Calculated properties

Q: What does EAM (force field) give for titanium (Ti) (space group Fm-3m)?
A: The aggregate compressional wave velocity VP is 5.711 km/s, the vt (polycrystal) is 2.777 km/s and the Debye temperature from elastic constants is 354.9 K.
Experiment gives Ti (P63/mmc) a longitudinal speed of sound of 6.07 km/s (polycrystal, 295 K) and a transverse speed of sound of 3182 m/s (293 K). Experiment gives Ti (α, A3, P63/mmc) a Debye temperature of 415 K.

Q: What does DFT (PBEsol) give for Ir2P (space group Fm-3m)?
A: The volume is 14 Å³ per atom.
Measurements on it find a volume of 14.19 Å³/atom (diffraction).

Q: What does GLLB-SC give for zinc(II) oxide (ZnO) (-0.8% biaxial strain in the (0001) plane)?
A: The directionally averaged hole effective mass (harmonic mean) is 0.697 m_e.
Experiment gives unstrained ZnO (wurtzite, P63mc) a hole mass of 0.59 m_e (single value).

Task: estimate the r2SCAN meta-GGA result for MoTaC2 (space group R3m).
Answer: electronic DOS in a window of about ±0.2 eV centered on the Fermi energy 0.603 states/eV per atom, average Fermi velocity 3.862 10⁵ m/s, free-carrier plasma energy averaged over all directions 4.688 eV, unscreened plasma energy in the basal plane 4.528 eV, Drude plasma frequency for light polarized along c 4.992 eV and mean ρ0 × λ over crystal directions 10.03 10⁻¹⁶ Ω m²